TlMnBr3 (Pnma) was studied in r2SCAN+U, where its energy of formation equals -1.1 eV per atom.
Within PBE, Na7LiCaAs (P4/nmm) is found to have a volume of 32 Å³ per atom.
FrSb3F10 (Cm) was studied in r2SCAN+rVV10, where its net moment equals 0.0 μB per atom.
Within r2SCAN, Sc2Co3Si5 (C2/c) is found to have a calculated band gap of 0.0 eV.
Be2PdS3 (P42/mmc) was studied in r2SCAN, on the structure from HSEsol, of the electrons alone, at long wavelengths, where its refractive index in r2SCAN equals 2.706 and its birefringence in r2SCAN equals 0.098.
Within PBEsol+DMFT at 600 K with a fixed double counting, Co2Pd2Be (I4/mmm) (double counting: fixed, kelvin: 600) is found to have a magnetic ions' share of the states at the poorer edge of the gap by DMFT, taken as 0 if there is no gap or a wide band sets it of 0.0 %.
SnSeO4 (C2/m) was studied in the learned potential PET-MAD, at its own relaxed structure and not DFT's, where its volume in a learned potential, at its own relaxed structure equals 13.55 Å³ per atom, its formation energy in a learned potential, at its own relaxed structures equals -1.187 eV per atom and its energy above rivals in a learned potential, at its own relaxed structures equals 123 meV per atom.
Within r2SCAN, NaRu2Si2 (I4/mmm) is found to have a net moment of 0.0 μB per atom.
Within r2SCAN+D4, BP4S3Br3 (P21/m) is found to have a net moment of 0.0 μB per atom.
Ho3InNF (P4/mmm) was studied in r2SCAN, where its volume equals 20 Å³ per atom.
Within r2SCAN, NaTl3W2O8 (P-3m1) is found to have an energy of formation of -1.9 eV per atom.
Within r2SCAN, Ca2CrOsO6 (R3) is found to have a volume of 12 Å³ per atom.
Within HSE06, demicheleite-(Cl) (BiSCl) (Pnma) is found to have a calculated band gap of 2.6 eV. When it is measured, the band gap is 1.89 eV (SbSI type).
Within r2SCAN, KMgSb (P4/nmm) is found to have a volume of 32 Å³ per atom. Experiment gives it a volume of 31.65 Å³/atom (diffraction).
MgI2 (Cmce) was studied in r2SCAN+rVV10, where its net moment equals 0.0 μB per atom.
Within PBE, GdHS (P-6m2) is found to have a largest atomic moment of 6.76 μB, a magnetisation of 0.00 T and a lead of parallel spins over the best other order of -4 meV per magnetic atom.
V4CN3 (Pm-3m) (nonmagnetic calculation) was studied in r2SCAN, where its density equals 6.17 g/cm³, its cohesive energy equals 6.08 eV/atom and its states at Fermi level equals 0.742 per eV per atom.
Within r2SCAN, Eu2GaSi3 (P-3m1) is found to have a bulk modulus of 63 GPa.
Within r2SCANh, Cu2GaAlSe4 (I-4) is found to have an energy of formation of -0.7 eV per atom.
CsLiMn2Sb2 (P4mm) was studied in r2SCAN+rVV10, where its volume equals 30 Å³ per atom.
Within r2SCAN+rVV10, BaCa4Sb4 (Cmce) is found to have an energy of formation of -1.1 eV per atom.
La3Au3As4 (I-43d) was studied in r2SCAN+rVV10, where its density equals 9.27 g/cm³, its energy above competing phases equals 53 meV/atom and its cohesive energy equals 4.70 eV/atom.
SrCeN2 (Pmmn) was studied in HSE06, where its calculated band gap equals 2.3 eV.
Within r2SCAN+U, NaLa2FeO6 (R-3) is found to have a density of 6.10 g/cm³ and an energy above competing phases of 15 meV/atom.